When BaCaMg4P4 in #10 is calculated with HSE06, the theoretical direct band gap is 1.984 eV.
We ran LDA on Li7TaO6 in R3 and found that its unit cell dimension a is 5.435 angstrom, its cell length c is 14.39 angstrom, its D_calc is 4.404 g cm⁻³, its average nearest-neighbor distance is 1.884 angstrom, its distance from lithium to the closest atom in its first coordination shell is 1.825 angstrom and its longest Li–X distance (X = first-shell neighbor) is 2.047 angstrom.
When SiGe in #44 (+0.8% axial strain in the [100] direction) is calculated with PET-MAD-S 1.6 (machine-learned potential), the strain energy is 0.529 meV per atom and the uniaxial stress (+ tensile, − compressive) is 0.979 GPa.
We ran PBEsol on MgZn3Se2Te2 in #6 and found that its heat of formation is -0.61 eV atom⁻¹.
We ran PET-OMat-S (machine-learned potential) on CaMg4Y in #187 (biaxial ε_∥ = -1.6%, (0001) plane) and found that its strain energy is 3.369 meV per atom and its mean biaxial stress (tension positive) is -1.301 GPa.
We ran PET-OMat-S (machine-learned potential) on K2TaNbO6 in #123 (under uniaxial strain of +2.4% in the [001] direction, other dimensions fixed) and found that its strain energy is 8.366 meV per atom and its uniaxial stress (+ tensile, − compressive) is 8.125 GPa.
When TaTiAl6 in #187 is calculated with PET-MAD-S 1.6 (machine-learned potential), the K_0 is 107 GPa.
We ran PBEsol on Fe3GaO6 in #146 (biaxial ε_∥ = -0.5%, (0001) plane) and found that its net spin moment is 0.50 Bohr magnetons per atom.
As measured, unstrained ZnTe (F-43m) has a band gap of 2.26 eV. We ran LDA on zinc-blende ZnTe (biaxial ε_∥ = +2%, (111) plane) and found that its theoretical band gap is 1.07 eV.
We ran PBE on SiPSe3 in #14 and found that its theoretical direct band gap is 1.380 eV.
When a sheet of SnSSe is calculated with PBE (remark: doubtful), the ionization potential (IP) is 6.29 eV.
We ran PBE on ZrSi3C2Ge2 in #156 and found that its DOS near E_F (about ±0.2 eV) is 0.374 states/eV per atom.
When In (I4/mmm) is measured, the volume is 25.49 Å³/atom (diffraction). We ran PBEsol on hcp indium and found that its V/N is 25.8 Å³ per atom.
Experiment gives TiC (Fm-3m) at ambient pressure a volume of 10.13 Å³/atom (diffraction). When rock-salt TiC in Fm-3m (at 2 GPa) is calculated with PET-MAD-S 1.6 (machine-learned potential), the V/N is 10.2 Å³ per atom.
We ran PBE on Fe3CoB4 in #6 (-3% axial strain in the [010] direction) and found that its DOS near E_F (about ±0.2 eV) is 0.664 states/eV per atom, its DOS spin polarization near E_F is -69.38 %, its maximum local spin moment is 1.343 μ_B, its strain energy is 6.731 meV per atom and its uniaxial stress (+ tensile, − compressive) is -9.197 GPa.
We ran PBE on GeSiO4 in #65 (biaxial ε_∥ = -0.75%, (001) plane) and found that its unit cell dimension a is 6.098 angstrom, its lattice parameter b is 6.161 angstrom, its cell length c is 2.821 angstrom, its D_calc is 5.161 g cm⁻³, its average nearest-neighbor distance is 1.823 angstrom and its distance from oxygen to the closest atom in its first coordination shell is 1.809 angstrom.